{"formula": "diamond-cubic Ge", "sg": "Fd-3m", "case": "biaxial ε∥ = -1.5%, (001) plane", "expt.": "unstrained Ge (Fd-3m): volume = 22.63 Å³/atom (diffraction)", "xc": "PW91", "volume per atom [Å³/atom]": 23.4}
{"formula": "w-AlN", "case": "at 3 GPa", "expt.": "AlN (P63mc) at ambient pressure: volume = 10.43 Å³/atom (diffraction)", "xc": "PET-OMAD-S (machine-learned potential)", "volume per atom [Å³/atom]": 10.3}